First-principles data

When BaPtO3 in P6_3/mmc (lattice fixed to that of BaNiO3) is calculated with PBEsol+U, the calculated minimum direct energy gap is 0.184 eV.

We ran r²SCAN+D3(BJ) on Sr3Bi2S4Te2 in R-3m and found that its harmonic mean of the directional hole effective masses is 0.882 m_0, its GH is 23.48 GPa, its isotropic Young's modulus in the Voigt–Reuss–Hill (VRH) scheme is 58.32 GPa, its elastic tensor component C11 is 85.14 GPa and its elastic tensor component C12 is 22.55 GPa.

When TlGaCl6 in C2 is calculated with r²SCAN+D3(BJ), the electron band mass is 0.90 m_0.

When Ru5Ni2Si2Ge2 in P3m1 is calculated with PET-OMat-S (machine-learned potential), the volume per atom is 13.8 Å³/atom.

When Mg2HfBiO6 in R3 (+1.2% biaxial strain in the (0001) plane) is calculated with DFT (PBEsol), the volume per atom is 12.1 Å³/atom.

When C28H12F4N4O2S2 in P-1 (at p = 4 GPa) is calculated with r²SCAN+D3(BJ), the a is 6.367 Å, the unit cell dimension b is 7.481 Å, the lattice parameter c is 11.19 Å, the ρ_calc is 1.978 g/cm^3, the ⟨dNN⟩ is 1.234 Å and the smallest first-neighbour distance of nitrogen is 1.156 Å. In the lab, C28H12F4N4O2S2 (P-1) shows a = 7.971, b = 11.72, c = 7.066 Å (single crystal, 298 K, single-crystal X-ray diffraction, on the paper's own axes).

We ran BEEF-vdW on Fe9Ge in C2/m (ferromagnetic order) and found that its near-Fermi-level density of states (DOS, window half-width ≈ 0.2 eV) is 0.769 states/eV per atom, its spin polarisation near the Fermi level is -10.40 % and its maximum spin magnetic moment on a single atom is 2.389 Bohr magnetons.

We ran DFT (LDA) on Sc2PtAl4Si2 in I4/mmm and found that its near-Fermi-level density of states (DOS, window half-width ≈ 0.2 eV) is 0.411 states/eV per atom.